Calculated properties

At the SevenNet-l3i5 (machine-learned potential) level, β-Ge3N4 shows an isotropic shear modulus μ (Hill approximation) of 72.70 GPa, a VRH Young's modulus of 190.3 GPa, an elastic constant C11 of 262.3 GPa, an elastic constant C12 of 136.6 GPa, an elastic constant C13 of 85.37 GPa and an elastic constant C33 of 359.2 GPa. Measurements on Ge3N4 (γ, spinel, Fd-3m) find a shear modulus of 141 GPa (nanoindentation).

At the EAM (force field) level, monoclinic PtNi7 (C2/m, no. 12) shows an isotropic shear modulus μ (Hill approximation) of 80.23 GPa and a VRH Young's modulus of 212.1 GPa.

According to PET-OMat-S (machine-learned potential), Mo has an isotropic shear modulus μ (Hill approximation) of 110.2 GPa, a VRH Young's modulus of 287.7 GPa, an elastic constant C11 of 434.9 GPa, an elastic constant C12 of 152.1 GPa and an elastic constant C44 of 93.22 GPa. Experiment gives it a shear modulus of 117 GPa (297 K), a Young's modulus of 331 GPa (wire), a C11 of 460 GPa (bcc), a C12 of 176 GPa (single crystal, 293 K, ultrasonic) and a C44 of 110 GPa (bcc).

According to DFT-r2SCAN, monoclinic ordered Sn0.5Ge0.5O2 (P21/c, no. 14) has an isotropic shear modulus μ (Hill approximation) of 131.2 GPa, a VRH Young's modulus of 335.2 GPa, a Poisson's ratio from the Hill-averaged bulk and shear moduli of 0.278, a speed of sound (longitudinal, polycrystalline) of 7.688 km s⁻¹, a vt (polycrystal) of 4.264 km s⁻¹ and an elastic-constant Debye temperature TD of 660.9 K.

According to MACE-MPA-0 (machine-learned potential), Nb3W2Mo (P3m1) has an isotropic shear modulus μ (Hill approximation) of 80.01 GPa, a VRH Young's modulus of 218.5 GPa, an elastic constant C11 of 376.6 GPa, an elastic constant C12 of 210.0 GPa, an elastic constant C13 of 232.5 GPa and an elastic constant C33 of 329.2 GPa.

According to SevenNet-l3i5 (machine-learned potential), HfZrGe2O8 (I-4m2) has an isotropic shear modulus μ (Hill approximation) of 83.45 GPa, a VRH Young's modulus of 219.3 GPa, an elastic constant C11 of 344.6 GPa, an elastic constant C12 of 74.64 GPa, an elastic constant C13 of 134.5 GPa and an elastic constant C33 of 421.1 GPa.

According to MACE-MPA-0 (machine-learned potential), trigonal CrFeSeTe (P3m1, no. 156) has an isotropic shear modulus μ (Hill approximation) of 23.99 GPa, a VRH Young's modulus of 61.71 GPa, an elastic constant C11 of 84.53 GPa, an elastic constant C12 of 41.49 GPa, an elastic constant C13 of 33.80 GPa and an elastic constant C33 of 56.99 GPa.

According to PET-OMAD-S (machine-learned potential), Hg2AsI (R3m) has an isotropic shear modulus μ (Hill approximation) of 6.59 GPa, a VRH Young's modulus of 18.31 GPa, an elastic constant C11 of 56.84 GPa, an elastic constant C12 of 34.80 GPa, an elastic constant C13 of 10.84 GPa and an elastic constant C33 of 36.18 GPa.

At the DFT (LDA) level, CsCl (Pm-3m) shows an isotropic shear modulus μ (Hill approximation) of 14.20 GPa, a VRH Young's modulus of 35.79 GPa, an elastic constant C11 of 44.49 GPa, an elastic constant C12 of 15.08 GPa, an elastic constant C44 of 13.87 GPa and a Poisson's ratio from the Hill-averaged bulk and shear moduli of 0.260. As measured, CsCl (Pm-3m) has a shear modulus of 10 GPa, a Young's modulus of 25 GPa, a C11 of 36.4 GPa (cesium chloride), a C12 of 8.848 GPa (300 K), a C44 of 8 GPa (single crystal, 293 K, ultrasonic) and a Poisson's ratio of 0.27 (cubic, polycrystal, 293 K).

At the DFT-PBE level, rhombohedral ordered Al0.5Ga0.5F3 (R-3, no. 148) shows an isotropic shear modulus μ (Hill approximation) of 49.55 GPa, a VRH Young's modulus of 102.4 GPa, a highest zone-center phonon frequency of the computed cell of 653.7 1/cm, a mixing enthalpy with respect to R-3c GaF3 and R-3c AlF3 of 6.000 meV/atom, a Poisson's ratio from the Hill-averaged bulk and shear moduli of 0.033 and a speed of sound (longitudinal, polycrystalline) of 5.333 km s⁻¹.

At the PET-OMat-S (machine-learned potential) level, trigonal Ru2Co3Rh (P3m1, no. 156) shows an isotropic shear modulus μ (Hill approximation) of 122.2 GPa, a VRH Young's modulus of 305.2 GPa and a highest zone-center phonon frequency of the computed cell of 252.6 1/cm.

At the DFT-PBE level, ferroelectric LiNbO3 (R3c, no. 161) shows an isotropic shear modulus μ (Hill approximation) of 56.45 GPa, a VRH Young's modulus of 143.5 GPa, an elastic constant C11 of 185.0 GPa, an elastic constant C12 of 58.49 GPa, an elastic constant C13 of 60.19 GPa and an elastic constant C33 of 216.0 GPa. Experiment gives it a shear modulus of 66.86 GPa (trigonal, single crystal, 298 K, Hill average of single-crystal constants, adiabatic, ultrasonic pulse), a Young's modulus of 170 GPa, a C11 of 203 GPa (single crystal), a C12 of 53 GPa (trigonal, single crystal, 298 K), a C13 of 68.2 GPa (296 K, ultrasonic velocities) and a C33 of 245 GPa (single crystal, constant field).

At the MACE-MPA-0 (machine-learned potential) level, triclinic ordered GeSe1.5S0.5 (P1, no. 1) shows an isotropic shear modulus μ (Hill approximation) of 7.68 GPa, a VRH Young's modulus of 18.96 GPa and a highest zone-center phonon frequency of the computed cell of 358.4 1/cm.

According to DFT-PBE, hexagonal BaAl2P2 (P63/mmc, no. 194) has an isotropic shear modulus μ (Hill approximation) of 39.88 GPa, a VRH Young's modulus of 97.74 GPa, an elastic constant C11 of 110.7 GPa, an elastic constant C12 of 32.64 GPa, an elastic constant C13 of 31.28 GPa and an elastic constant C33 of 122.5 GPa.

At the DFT-PBEsol level, trigonal CdZn5S3Se3 (P3m1, no. 156) shows an isotropic shear modulus μ (Hill approximation) of 26.59 GPa, a VRH Young's modulus of 70.51 GPa, an elastic constant C11 of 103.2 GPa and an elastic constant C12 of 51.87 GPa.

According to PET-MAD-S 1.6 (machine-learned potential), monoclinic IrAgTe4 (P21/c, no. 14) has an isotropic shear modulus μ (Hill approximation) of 25.34 GPa and a VRH Young's modulus of 66.97 GPa.

According to rigid-ion Morse (force field), trigonal Ba2SrTi3O9 (P3m1, no. 156) (remark: doubtful) has an isotropic shear modulus μ (Hill approximation) of 89.50 GPa, a VRH Young's modulus of 227.3 GPa, a highest zone-center phonon frequency of the computed cell of 759.9 1/cm, a mixing enthalpy with respect to R3m BaTiO3 and R3m SrTiO3 of 3.330 meV/atom, a Poisson's ratio from the Hill-averaged bulk and shear moduli of 0.270 and a speed of sound (longitudinal, polycrystalline) of 7.043 km s⁻¹.

According to Stillinger-Weber (force field), monoclinic ordered Cd0.5Zn0.5Te (Cm, no. 8) has an isotropic shear modulus μ (Hill approximation) of 20.22 GPa, a VRH Young's modulus of 53.17 GPa, a Poisson's ratio from the Hill-averaged bulk and shear moduli of 0.315, a speed of sound (longitudinal, polycrystalline) of 3.594 km s⁻¹, a vt (polycrystal) of 1.869 km s⁻¹ and an elastic-constant Debye temperature TD of 198.1 K.

At the PET-OMAD-S (machine-learned potential) level, CuAu-ordered In0.5Ga0.5Sb (P-4m2, no. 115) shows an isotropic shear modulus μ (Hill approximation) of 22.84 GPa, a VRH Young's modulus of 58.12 GPa, a mixing enthalpy with respect to F-43m InSb and F-43m GaSb of 14.22 meV/atom, a Poisson's ratio from the Hill-averaged bulk and shear moduli of 0.272, a speed of sound (longitudinal, polycrystalline) of 3.597 km s⁻¹ and a vt (polycrystal) of 2.013 km s⁻¹.

According to MACE-MPA-0 (machine-learned potential), monoclinic ordered LiTa0.5Nb0.5N2 (C2/m, no. 12) has an isotropic shear modulus μ (Hill approximation) of 91.03 GPa, a VRH Young's modulus of 223.4 GPa, a Poisson's ratio from the Hill-averaged bulk and shear moduli of 0.227, a speed of sound (longitudinal, polycrystalline) of 6.206 km s⁻¹, a vt (polycrystal) of 3.687 km s⁻¹ and an elastic-constant Debye temperature TD of 552.4 K.

At the PET-OMat-S (machine-learned potential) level, Al2InB3As6 (Cm) shows an isotropic shear modulus μ (Hill approximation) of 48.09 GPa, a VRH Young's modulus of 119.7 GPa, a highest zone-center phonon frequency of the computed cell of 612.4 1/cm, a Poisson's ratio from the Hill-averaged bulk and shear moduli of 0.244, a calculated Vickers hardness (empirical relation) of 7.262 GPa and a speed of sound (longitudinal, polycrystalline) of 5.551 km s⁻¹.

At the PET-OMat-S (machine-learned potential) level, hexagonal CrMoN2 (P63/mmc, no. 194) shows an isotropic shear modulus μ (Hill approximation) of 189.6 GPa, a VRH Young's modulus of 480.8 GPa, an elastic constant C11 of 538.0 GPa, an elastic constant C12 of 225.3 GPa, an elastic constant C13 of 198.9 GPa and an elastic constant C33 of 824.4 GPa.

According to SevenNet-0 (machine-learned potential), trigonal NbMo2 (P-3m1, no. 164) has an isotropic shear modulus μ (Hill approximation) of 43.78 GPa, a VRH Young's modulus of 123.7 GPa, an elastic constant C11 of 299.3 GPa, an elastic constant C12 of 215.2 GPa, an elastic constant C13 of 195.3 GPa and an elastic constant C33 of 314.9 GPa.

At the MACE-MPA-0+D3(BJ) (machine-learned potential) level, orthorhombic ordered Sn0.5Si0.25Ge0.25O2 (Imm2, no. 44) shows an isotropic shear modulus μ (Hill approximation) of 91.50 GPa, a VRH Young's modulus of 238.9 GPa, a highest zone-center phonon frequency of the computed cell of 825.5 1/cm, a Poisson's ratio from the Hill-averaged bulk and shear moduli of 0.306, a speed of sound (longitudinal, polycrystalline) of 7.309 km s⁻¹ and a vt (polycrystal) of 3.867 km s⁻¹.